| formula | space group | case | functional | mean atomic volume [A^3/atom] | experimental value |
|---|---|---|---|---|---|
| KAgCdS$_2$ | P2/c | - | optB88-vdW | 26 | - |
| ordered GeS$_{0.5}$Se$_{0.5}$Te | P3m1 | - | LDA | 23 | - |
| Ni2SnSb | P-6m2 | +2.4% biaxial strain in the (0001) plane | vdW-DF3-opt2 | 17 | - |
| rock salt zirconium carbide | - | +1% uniaxial strain parallel to [111] | rev-vdW-DF2 | 13 | unstrained ZrC (Fm-3m): volume 12.98 Å³/atom (298 K, diffraction) |
| W$_7$Ir | Pm$\bar{3}$ | - | OFR2 | 16 | - |
| VCo | P2/m | - | HSE06 | 11 | - |
| MgLi2SiTe4 | I-42m | - | PBEsol | 30 | - |
| Zr$_4$InN$_2$S | P$\bar{6}$m2 | - | r2SCAN+D3(BJ)-ATM | 16 | - |
| luzonite-type In$_{0.25}$Ga$_{0.75}$N | - | +1% uniaxial strain parallel to [110] | SevenNet-0 (machine-learned potential) | 13 | - |
| NbAl | P6$_3$/mmc | - | MS-B86bl | 17 | - |
| BaO$_3$ | Aea2 | at 5 GPa | r2SCAN+D3(BJ) | 15 | - |
| CsAg2ScP2O8 | P-3m1 | - | HSE12 | 14 | - |
| Ti$_3$Fe$_3$Ir$_3$InGa$_2$ | Imm2 | - | vdW-DF-C09 | 14 | - |
| YTiC | P4/nmm | - | HSE06 | 18 | - |
| aluminum antimonate (AlSbO$_4$) | Cmmm | - | SevenNet-l3i5 (machine-learned potential) | 11 | - |
| SrCaBiI | R3m | - | HSE12s | 39 | - |